Simulation summary

Mo2Si3C5 in R3m by HSE12 => calculated band gap 0.0 eV
Li$_{4}$OBr$_{2}$ in I4/mmm, No. 139, +1.5% uniaxial strain parallel to [110] by DFT-HSE06 => mean transverse strain -0.466 %
cubic TaC by DFT (LDA) => density of states within about 0.2 eV of the Fermi level 0.308 states/eV per atom, mean Fermi velocity 9.595 10⁵ m/s, Drude plasma energy (mean over directions) 8.334 eV, resistivity times mean free path, ρλ (mean over directions) 6.887 10⁻¹⁶ Ω m² [experimental value: plasma energy 7.9 eV (fit to optical phase data)]
Zr4NiSi in I422 by MACE-MPA-0 (machine-learned potential) => bulk modulus 113 GPa
rocksalt InSe in Fm-3m, No. 225 by r²SCAN+D4 => density of states within about 0.2 eV of the Fermi level 0.483 states/eV per atom, mean Fermi velocity 8.417 10⁵ m/s
RbAuS$_{2}$O$_{8}$ in P-1, No. 2 by DFT-r2SCAN => volume 15 Å³ per atom [experimental value: volume 14.54 Å³/atom (diffraction)]
CoCuW2P4 in P-3m1 by SevenNet-0 (machine-learned potential) => volume 14 Å³ per atom
Mg$_{2}$Zn$_{2}$S$_{3}$Te in Amm2, No. 38, -3.6% uniaxial strain parallel to [010] by MS-PBEl => volume 24 Å³ per atom